DFT results

compound	method	static εr	measured
B2 caesium chloride	RPBE	17.7	static permittivity 7.2